DFT results

Crystal, Symmetry, Case, Method, Remark, Result, expt.
Cs2AgBiBr6 (cesium silver bismuth bromide), Fm-3m, +1% equibiaxial strain in (111), PBEsol, without LO-TO splitting, highest zone-center phonon frequency 172 cm-1, "unstrained Cs2AgBiBr6 (Fm-3m): highest zone-centre phonon = 175 cm⁻¹ (single crystal, Raman spectroscopy at 532 nm)"
NiIrGe2, P21/c, "-2.25% biaxial strain in the (001) plane, other dimensions held", PBEsol, -, "density of states within about 0.4 eV of the Fermi level 0.321 states/eV per atom; energy relative to the unstrained cell 18.26 meV/atom; mean in-plane stress, positive in tension -9.441 GPa", -
HfAlGe, Cmcm, -, r2SCAN, -, formation energy -0.46 eV/atom, -
O (oxygen), P4_12_12, at a pressure of 4 GPa, rVV10, -, largest spin moment on one atom 0.647 μB, -
Ti4VSe8, C2/m, -, PET-OMat-S (machine-learned potential), -, lowest optical phonon at the zone centre (negative if imaginary) 99.00 cm⁻¹, -
Ta2Nb2CN3, Cm, -, HSE06, -, computed band gap 0.00 eV, -
Sn3O4 (tritin tetroxide), Pbam, -, r2SCAN, -, elastic Debye temperature 240.6 K, -
SnPb2STe2, C2/m, C2/m site ordering, HSE12, doubtful: it includes the strain energy of another functional's geometry, energy relative to the Imm2 order 5.225 meV/atom, -
Ga5Sb3N5As3, Pm, -, HSE06, -, density of states within about 0.4 eV of the Fermi level 0.176 states/eV per atom, -
LuAgO2, P6_3/mmc, -, HSE06, -, computed band gap 3.69 eV, -
Mg3HgZn4Se8, P3m1, -2% equibiaxial strain in (0001), PET-MAD-S 1.6 (machine-learned potential), -, "energy relative to the unstrained cell 6.314 meV/atom; mean in-plane stress, positive in tension -2.075 GPa", -
TaPt3Se8, C2/m, -, HSE06+D3(BJ), -, computed band gap 0.00 eV, -
Ta6C, P-31m, -, MS-PBEl, -, volume 16.5 Å³/atom, -
L12 Fe3Ga, -, uniaxially strained by +2% along [110], optB88-vdW+SOC, -, "density of states within about 0.2 eV of the Fermi level 0.547 states/eV per atom; largest spin moment on one atom 2.358 μB; largest orbital moment on one atom, in size 0.062 μB", "unstrained Fe3Ga (Fm-3m): ordered moment = 2.18 μB (for Fe, 298 K, site D)"
Hf2TaTe6, C2/m, -, HSE06+D3(BJ), -, density of states within about 0.2 eV of the Fermi level 0.340 states/eV per atom, -
IrSb, Fm-3m, -, HSE06, doubtful: it includes the strain energy of another functional's geometry, formation energy 0.12 eV/atom, -
W3N, P6_322, at a pressure of 12 GPa, r2SCAN, -, computed band gap 0.00 eV, -
wurtzite aluminum nitride, P6_3mc, +3.38% shear deformation between [11-20] and [1-100], HISS, -, mean electron effective mass 0.33 m_e, -
EuNi4Sb2, I4/mcm, -, MACE-MPA-0 (machine-learned potential), -, bulk modulus 103 GPa, -
IrAu7, Fm-3m, -, LDA (VWN), -, density of states within about 0.2 eV of the Fermi level 0.580 states/eV per atom, -
A15 Mo3Pt, Pm-3n, -2% equibiaxial strain in (001), r2SCAN, -, "density of states within about 0.2 eV of the Fermi level 0.958 states/eV per atom; energy relative to the unstrained cell 23.07 meV/atom; mean in-plane stress, positive in tension -12.43 GPa", -
Ag2HfWO6, R3, -, PBEsol, -, volume 13.3 Å³/atom, -
LaCuSTe, R-3m, -, PET-OMat-S (machine-learned potential), -, elastic constant C44 7.24 GPa; Poisson's ratio (Hill average) 0.397; longitudinal speed of sound in a polycrystal 3.562 km/s; transverse speed of sound in a polycrystal 1.472 km/s; elastic Debye temperature 167.3 K, -
TiFeGa, I4mm, on the lattice of VFeGa, PBEsol, -, bulk modulus 236 GPa, -